Within DFT-HSE06, monoclinic GaScGe2O7 (C2, monoclinic) is found to have a theoretical direct band gap of 5.366 eV.

Pb2MgSnSe4 (P2/m) (+0.75% uniaxial strain along [010]) was studied in r2SCAN+rVV10+SOC, where its theoretical direct band gap equals 0.280 eV.

Sn2GeSi (R3m) (+1.5% biaxial strain in the (0001) plane) was studied in DFT-HSE06, where its theoretical direct band gap equals 0.175 eV.

Within DFT-HSE06, trigonal In2AlSb3 (P3m1, trigonal) (on the lattice of In2GaSb3) is found to have a theoretical direct band gap of 0.820 eV.

Experiment gives MgBr2 (P-3m1) a band gap of 8.2 eV. MgBr2 (R-3m) was studied in HSE06+D3(BJ), where its theoretical direct band gap equals 5.630 eV.

When unstrained BeSe (zincblende, F-43m) is measured, the smallest direct gap is 5.5 eV (direct gap at zone centre). Within DFT-HSE06, B3 BeSe (-1.6% biaxial strain in the (110) plane) is found to have a theoretical direct band gap of 5.412 eV.

Within DD-r2SCANH+SOC, tetragonal FrCs4HBr4 (I4/m, tetragonal) is found to have a theoretical direct band gap of 5.875 eV.

orthorhombic ScGaAlN3 (Imm2, orthorhombic) was studied in revPBE0, where its theoretical direct band gap equals 4.133 eV.

As measured, In0.5Ga0.5N (alloy, wurtzite, P63mc) has a band gap of 1.75 eV (film, 295 K, optical absorption). Within DFT-HSE06, tetragonal InGaN2 (I-42d, tetragonal) (+1% biaxial strain in the (001) plane, other dimensions held) is found to have a theoretical direct band gap of 1.373 eV.

Within HSEsol, cubic Mg3ZnO4 (Pm-3m, cubic) (at 10 GPa) is found to have a theoretical direct band gap of 5.710 eV.

monoclinic ScSbO3 (C2/m, monoclinic) was studied in DD-r2SCANH, where its theoretical direct band gap equals 4.773 eV.

Within DFT-PBEsol, tetragonal HfZrO4 (I-4m2, tetragonal) (+0.75% biaxial strain in the (001) plane) is found to have a theoretical direct band gap of 4.181 eV.

In the lab, unstrained SiO2 (P42/mnm) shows an optical gap of 8.75 eV (single crystal, 290 K, optical absorption threshold). Within DFT-PBEsol, orthorhombic SiO2 (C2221, orthorhombic) (+3% uniaxial strain along [001]) is found to have a theoretical direct band gap of 5.581 eV.

Within OFR2, BeZn3Te4 (I-42m) is found to have a theoretical direct band gap of 2.066 eV.

Ga2Al2P3Sb (R3m) (+6.75% shear strain between [0001] and [1-100]) was studied in evGW@r2SCAN, where its theoretical direct band gap equals 1.335 eV.

Within v2-sregTM, monoclinic CuAlSTe (Cc, monoclinic) (+1% biaxial strain in the (001) plane) is found to have a theoretical direct band gap of 1.599 eV.

In the lab, unstrained ZnS (β, F-43m) shows a band gap of 3.6 eV (0 K). trigonal ZnS (P3m1, trigonal) (+2% biaxial strain in the (11-20) plane) was studied in r2SCAN+rVV10, where its theoretical direct band gap equals 2.464 eV.

tetragonal Ba3GaO4F (I4/mcm, tetragonal) was studied in DFT-HSE06, where its theoretical direct band gap equals 5.783 eV.

When CrSi2 (P6422) is measured, the smallest direct gap is 0.67 eV (optical absorption). Within DFT-HSE06, C40 CrSi2 is found to have a theoretical direct band gap of 1.630 eV.

Within DFT-HSE06, Cs3KS2 (P-4m2) is found to have a theoretical direct band gap of 2.890 eV.

As measured, unstrained Nb2O5 (orthorhombic, Pbam) has a band gap of 3.5 eV. Within DFT-HSE06, R-Nb2O5 (C2/m, monoclinic) (-3% uniaxial strain along [001], other dimensions held) is found to have a theoretical direct band gap of 4.389 eV, an E(ε) − E(0) of 10.56 meV per atom and an axial stress under uniaxial loading (tensile positive) of -9.062 GPa.

orthorhombic Sc3InAl2N6 (Pmmm, orthorhombic) was studied in DSH, where its theoretical direct band gap equals 2.117 eV.

Within SCAN+rVV10, 1T-PtS2 (+3% biaxial strain in the (10-10) plane, other dimensions held) is found to have a theoretical direct band gap of 1.282 eV.

orthorhombic InAl2B2N5 (Imm2, orthorhombic) (+1.5% uniaxial strain along [001]) was studied in DFT-r2SCAN, where its theoretical direct band gap equals 2.576 eV.